Computed values

GGA-PBE gives tetragonal CuF8SbSn2 [P4mm, tetragonal] a theoretical electronic band gap of 1.66 eV.
LDA predicts that zinc-blende gallium arsenide (+1.5% axial strain in the [110] direction) has a theoretical electronic band gap of 0.33 eV. In experiments on unstrained GaAs (cubic, F-43m), the band gap is 1.42 eV (direct).
r2SCAN+SOC gives orthorhombic CdHgSeTe [Pmm2, orthorhombic] a theoretical electronic band gap of 0.00 eV.
PBE0 predicts that hexagonal AsBaLi [P-6m2, hexagonal] has a theoretical electronic band gap of 1.91 eV.
GW (G0W0@PBE) predicts that rock-salt zinc oxide [Fm-3m, cubic] (+1% axial strain in the [110] direction) has a theoretical electronic band gap of 2.23 eV. As measured, unstrained ZnO (P63mc) has a band gap of 3.37 eV (300 K).
LDA predicts that trigonal Ga8S7Se [P3m1, trigonal] has a theoretical electronic band gap of 1.26 eV.
PW91 predicts that cubic CaIn [Pm-3m, cubic] (+2% axial strain in the [111] direction) has a theoretical electronic band gap of 0.00 eV.
PW91 predicts that monoclinic copper diphosphide [P21/c, monoclinic] has a theoretical electronic band gap of 0.84 eV. Experimentally, it has a band gap of 1.55 eV (optical absorption edge at room temperature).
LDA predicts that CuPt-ordered AsGa2Sb (-1.5% equibiaxial strain in (0001)) has a theoretical electronic band gap of 0.00 eV. Measurements on unstrained GaAs0.5Sb0.5 (alloy, F-43m) find a band gap of 0.81 eV.
HSE06@PBE predicts that NaYC2O6 [C2] has a theoretical electronic band gap of 6.81 eV.
WC gives rhombohedral zinc metasilicate [R32, rhombohedral] (+2% equibiaxial strain in (0001)) a theoretical electronic band gap of 2.97 eV.
RPBE gives monoclinic GeO8Si3 [C2, monoclinic] a theoretical electronic band gap of 4.48 eV.
HSE gives α-quartz SiO2 [P3221] (+2% biaxial strain in the (0001) plane) a theoretical electronic band gap of 7.37 eV. Experimentally, SiO2 (P3221) has an optical gap of 8.5 eV (the onset of absorption, not the exciton's peak, at 80 K, by optical absorption, on a single crystal).
WC gives trigonal C5Si4Sn [P3m1, trigonal] (at a pressure of 1.5 GPa) a theoretical electronic band gap of 0.56 eV.
GGA-PBE gives NiPt3GeSi3 [Pm] (-2.4% biaxial strain in the (010) plane) a theoretical electronic band gap of 0.00 eV.
PW91 gives monoclinic AgIn2NaS4 [C2/m, monoclinic] (at a pressure of 3 GPa) a theoretical electronic band gap of 1.09 eV.
WC gives rhombohedral silver [R-3m, rhombohedral] (at a pressure of 4 GPa) a theoretical electronic band gap of 0.00 eV. As measured, Ag (Fm-3m) at ambient pressure has a band gap of 0 eV (a metal, no gap).
GGA-PBEsol gives MgZnO2 [Cm] (Cm order with 44% unlike pairs) a theoretical electronic band gap of 1.78 eV. Experiment gives MgZnO2 (alloy, P63mc) a band gap of 4.5 eV (film).
GGA-PBEsol predicts that tetragonal NbO4V [I-4m2, tetragonal] (+1% equibiaxial strain in (001)) has a theoretical electronic band gap of 0.00 eV.
GGA-PBEsol gives monoclinic CoNiPt2Si4 [Pm, monoclinic] (shear strain of +6.75% between the [001] and [010] directions) a theoretical electronic band gap of 0.00 eV.
LDA predicts that RbCuTiN2 [P-4m2] (+1.5% uniaxial strain along [001], other dimensions held) has a theoretical electronic band gap of 0.73 eV.
HSE06@PBE predicts that a sheet of Sb2S3 has a theoretical electronic band gap of 1.82 eV.
GGA-PBEsol predicts that cubic copper(II) selenide [Fm-3m, cubic] has a theoretical electronic band gap of 0.00 eV.
GW (G0W0@LDA) predicts that trigonal Al2InP3 [P3m1, trigonal] (at a pressure of 2 GPa) has a theoretical electronic band gap of 1.83 eV.
GGA-PBEsol gives orthorhombic perovskite strontium hafnate [Pnma, orthorhombic] a theoretical electronic band gap of 4.18 eV. Experiment gives SrHfO3 (Pnma) a band gap of 6.1 eV (film, spectroscopic ellipsometry).
PBE0@PBE predicts that SnSi5 [Imm2] has a theoretical electronic band gap of 1.42 eV.
GGA-PBE gives monoclinic B4GaP5 [Cm, monoclinic] (shear strain of +2.4% between the [001] and [010] directions) a theoretical electronic band gap of 0.40 eV.
GLLB-SC predicts that an atomically thin sheet of S4Se2W3 (ε_biax = -1.2% in plane) has a theoretical electronic band gap of 2.52 eV.
MS2 gives tetragonal Cd2SeTe [P-4m2, tetragonal] a theoretical electronic band gap of 0.80 eV.
GGA-PBEsol predicts that InGa2AlO6 [R3] (-2.4% biaxial strain in the (0001) plane) has a theoretical electronic band gap of 2.85 eV.
r²SCAN predicts that hexagonal InN2W [P63/mmc, hexagonal] has a theoretical electronic band gap of 0.00 eV.
MS2 predicts that monoclinic AlBGa2N4 [Pm, monoclinic] has a theoretical electronic band gap of 2.73 eV.